Crystal; Space group; Case; Method; Mean atomic volume [Å³ per atom]; experimental value
CoSi; No. 166; -; PBEsol; 11.9; -
ordered W0.25Mo0.75Se2; No. 187; -; r²SCAN+rVV10; 20.7; -
Ta3Mo4; R-3m; -; EAM (force field); 16.6; -
Nb2VRh; No. 123; -; rSCAN; 15.7; -
Ta4Mo; I4/m; -; r2SCAN; 17.5; -
Rh10SnPb; No. 12; uniaxial strain ε = +2% along [100]; PBEsol; 14.7; -
La4Te2Se2HF3; No. 8; -; r2SCAN; 22.6; -
MnRh2Al3; No. 123; under biaxial strain of -0.75% in the (001) plane; PBEsol; 12.8; -
BaNb2F6; No. 162; -; PET-MAD-S 1.6 (machine-learned potential); 15.2; -
W; No. 66; -; r2SCAN; 16.3; W (Im-3m): volume 15.85 Å³/atom (298 K, diffraction)
ordered Sn0.5Ge0.5; No. 187; -; LDA; 27.2; -
hexagonal Li3P; P63/mmc; -; PET-OMat-S (machine-learned potential); 14.6; volume 14.63 Å³/atom (167 K, diffraction)
Sc2AlN3; No. 139; uniaxial strain ε = +2.25% along [001]; r2SCAN; 10.7; -
ordered Mg0.5Cd0.5Ge2; No. 10; -; PBEsol; 21.4; -
ScHgZnAl; No. 216; -; PBEsol+SOC; 17.7; -
ordered Cs0.5Rb2.5AuBr2; No. 12; -; r²SCAN+D4; 42.3; -
Li3LaP2; P-3m1; -; LDA; 16.9; -
Rb2AgAlBr6; No. 225; -; PBEsol+D3(BJ); 28.8; -
Pt4GaGe; No. 123; -; HSE12s+SOC; 16.2; -
CaNi3ZnAl; No. 10; -; PBEsol; 14.5; -
PdTe; No. 63; -; optB88-vdW; 23.0; PdTe (P63/mmc): volume 21.17 Å³/atom (diffraction)
CsNbO3; No. 160; -; PET-OMAD-S (machine-learned potential); 14.7; CsNbO3 (P21/c): volume 18.67 Å³/atom (diffraction)
Ta2W3C5; No. 38; -; MACE-MPA-0 (machine-learned potential); 10.7; -
Ca6S5Se; No. 12; -; r2SCAN; 23.6; -
Hf2S; P63/mmc; -; PET-OMAD-S (machine-learned potential); 18.9; -
RhAs2; P21/c; -; PBEsol; 17.1; -
ScPt2Zn; No. 139; uniaxial strain ε = -1.5% along [100]; PBEsol; 15.3; -
CoRu3Sn8; No. 89; -; MACE-MPA-0 (machine-learned potential); 19.5; -
tetragonal SrTiO3; I4/mcm; +1% uniaxial strain along [100]; PET-MAD-S 1.6 (machine-learned potential); 12.0; unstrained SrTiO3 (I4/mcm): volume 11.84 Å³/atom (diffraction)
CsLiMgS2; No. 119; -; PET-OMAD-S (machine-learned potential); 23.9; -
YSc2InN4; No. 65; under biaxial strain of +0.5% in the (001) plane; r2SCAN; 12.7; -
Ba3SrSSe3; Pmmm; -; PBEsol; 32.9; -